- MnCoGe (space group Pnma): HSEsol net magnetization 1.42 Bohr magnetons per atom; vs measured: saturation moment per atom 1.387 μB (polycrystal, 5 K, SQUID magnetometry)
- monazite-type LaVO4: DD-r2SCANH theoretical largest eigenvalue gap in the neighborhood of the Fermi level 6.254 eV, theoretical energy of the lowest unoccupied state relative to the highest occupied state 6.254 eV; vs measured: band gap 3.5 eV (monoclinic monazite, powder)
- Hf2CuGa (space group Fm-3m, cubic): r2SCAN-L density of states within about 0.2 eV of the Fermi energy 0.339 states/eV per atom, average Fermi velocity 3.167 10⁵ m/s
- YMn3Al2Ga2O12 (space group C2/m, monoclinic): GGA-PBEsol (remark: not the ground state) net magnetization 0.60 Bohr magnetons per atom
- NbWS4 (space group Cm, monoclinic), substitutional Ta impurity at the Nb site (Ta_Nb) (site 1 of 2), 1 in 6: r2SCAN+D3(BJ) a 5.624 angstrom, lattice parameter b 3.247 angstrom, unit cell dimension c 24.41 angstrom, mean dopant-site bond length (CN = 6) 2.445 angstrom, atomic volume change ΔΩ/Ω_0 0.065 %
- RaO, (11-20) slab, about 12 Å thick, with Ba for the outermost Ra: r²SCAN ionization potential (IP) 2.06 eV
- Sn3Br2I4 (space group P-3m1, trigonal), substitutional Se impurity at the Br site (Se_Br), 12.5% Se: r²SCAN (remark: doubtful: the moment doesn't fit the electron count, so bands are partly filled on this k-mesh) net spin magnetisation per cell 0.602 μB, maximum site-projected spin moment 0.149 μB
- (11-20) CoPt3 surface (space group R-3m, rhombohedral), 8.2 Å film: optB88-vdW (remark: doubtful: it includes the strain energy of another functional's geometry) surface energy γ 2.36 J m-2